First-principles data

PET-OMat-S (machine-learned potential) gives ordered Al0.5In0.5GaS3 (space group R3, no. 146) (+2.4% biaxial strain in the (0001) plane) a ΔE vs. the undeformed cell of 11.28 meV/atom and a ⟨σ_∥⟩ (tension positive) of 3.748 GPa.
SevenNet-l3i5+D3(BJ) (machine-learned potential) predicts that ordered GaP0.25As0.5Sb0.25 (space group Amm2, no. 38) has a volume per atom of 23.4 A^3/atom.
PBE+D3(BJ) predicts that gallium sulfide (GaS) (space group F-43m, no. 216) has a volume per atom of 24.7 A^3/atom. In experiments on GaS (P63/mmc), the volume is 21.57 Å³/atom (diffraction).
PET-OMat-S (machine-learned potential) predicts that hafnium zirconium niobium nitride (Hf2Zr2NbN5) (space group I4/mmm, no. 139) (+2% biaxial strain in the (110) plane) has a volume per atom of 12.1 A^3/atom.
DFT-PBE gives gold thallium oxide (AuTlO2) (space group R-3m, no. 166) a volume per atom of 15.0 A^3/atom.
PET-MAD-S 1.6 (machine-learned potential) predicts that lead zirconium titanium oxide (Pb3ZrTi2O9) (space group Cm, no. 8) has a volume per atom of 13.4 A^3/atom.
DFT-PBE gives AsTaTe4 (space group Cmmm, no. 65) (at 0.5 GPa) a volume per atom of 31.1 A^3/atom.
DFT-PBE predicts that magnesium zinc oxide (Mg4Zn3O7) (space group R3m, no. 160) (at 8 GPa) has an electron effective mass m* of 0.34 m0.
MACE-MPA-0 (machine-learned potential) gives cinnabar-type CdTe (space group P3121, no. 152) (-1.5% biaxial strain in the (0001) plane) a volume per atom of 31.6 A^3/atom. Measurements on unstrained CdTe (F-43m) find a volume of 34.01 Å³/atom (diffraction).
DFT-PBE gives titanium silicide (TiSi) (space group Cmmm, no. 65) (-2.4% biaxial strain in the (100) plane) a volume per atom of 14.4 A^3/atom.
DFT (LDA) gives intermetallic Ni2AuSn (space group Fm-3m, no. 225) a lowest zone-centre optic mode frequency (negative when imaginary) of 139.6 1/cm.
DFT-PBEsol gives MnHgSSe (space group Cm, no. 8) (+1.5% biaxial strain in the (001) plane) a maximum distance from Mn to its first-shell neighbors of 2.520 Å and a relative change in the (001) interplanar spacing of -1.401 %.